Computed values

r²SCAN-L run on cubic TlI finished: E_form = -0.75 eV/atom [measured: TlI (Cmcm): formation enthalpy -29.7 kcal/mol (298 K)]
HSE06 with spin-orbit coupling run on chalcopyrite AgGaSe2, with r2SCAN cell and atomic positions finished: computed smallest valence-to-conduction band separation at the same k-point = 1.34 eV [measured: band gap 1.83 eV]
rev-vdW-DF2 run on C15 ErPt2 finished: lattice parameter a = 7.609 Å [measured: a = 7.575 Å (diffraction)]
HSEsol run on Ca4GdO(BO3)3 (Cm) finished: static εr = 10.2 [measured: static permittivity 14 (along b, free permittivity ε22)]
r²SCANh run on Ba6BiB3S12 (P2_1/c), cell and ions relaxed in r2SCAN+rVV10 finished: computed electronic band gap = 3.48 eV
vdW-DF-cx run on PrPt (Pnma) finished: cell volume per atom = 23.9 Å³/atom
r²SCAN0 run on Ba2V4Te3O18 (C2/c), with r2SCAN cell and atomic positions finished: computed smallest valence-to-conduction band separation at the same k-point = 5.21 eV
optB88-vdW run on infinite-layer LaNiO2 finished: G_iso = 66.5 GPa, isotropic Young's modulus = 174 GPa, isotropic transverse contraction ratio = 0.309, single-crystal elastic constant C11 = 294 GPa, single-crystal elastic constant C12 = 126 GPa, single-crystal elastic constant C13 = 73.5 GPa
LAK run on TmAu3 (Pmmn) finished: cell volume per atom = 20.8 Å³/atom [measured: volume 18.83 Å³/atom (diffraction)]
r²SCAN+D3 run on LiH (Fm-3m) finished: static εr = 12.5 [measured: static permittivity 12.9 (298 K, 7Li isotope)]
r²SCAN+D4 run on CuFeS2 (I-42d) finished: lattice parameter a = 5.240 Å, length of lattice vector c = 10.348 Å [measured: a = 5.289, c = 10.423 Å (diffraction)]
r²SCAN+D3 run on zinc-blende InSb finished: G_iso = 22.8 GPa, isotropic Young's modulus = 58.6 GPa, isotropic transverse contraction ratio = 0.285, single-crystal elastic constant C11 = 65.5 GPa, single-crystal elastic constant C12 = 35.4 GPa, single-crystal elastic constant C13 = 35.4 GPa [measured: shear modulus 22.1 GPa (isotropic average of measured elastic constants), Young's modulus 61.9 GPa (zincblende, isotropic polycrystal average), Poisson's ratio 0.27 (sphalerite), C11 67.2 GPa (ZnS type, single crystal, adiabatic), C12 37.88 GPa (zinc blende)]
LDA run on alpha-Cr2O3 (remark: without LO-TO splitting) finished: highest-frequency Γ mode without LO–TO splitting = 680 1/cm
HSEsol run on cubanite (CuFe2S3) (Pnma) finished: G_iso = 23.9 GPa, isotropic Young's modulus = 64.5 GPa, isotropic transverse contraction ratio = 0.347, single-crystal elastic constant C11 = 104 GPa, single-crystal elastic constant C12 = 46.5 GPa, single-crystal elastic constant C13 = 49.8 GPa
rVV10 run on Cr2AlC MAX phase (P6_3/mmc) finished: longitudinal sound speed = 8.12 km s⁻¹, S-wave velocity VS = 4.96 km s⁻¹, ΘD = 727 K [measured: longitudinal speed of sound 7550 m/s (211 MAX phase), transverse speed of sound 4.45 km/s (polycrystal, ultrasonic speeds of sound), Debye temperature 644 K (211 MAX phase, from elastic constants)]
MS2 run on rock-salt YSb (Fm-3m) finished: bulk modulus K = 62 GPa [measured: bulk modulus 66 GPa (NaCl type)]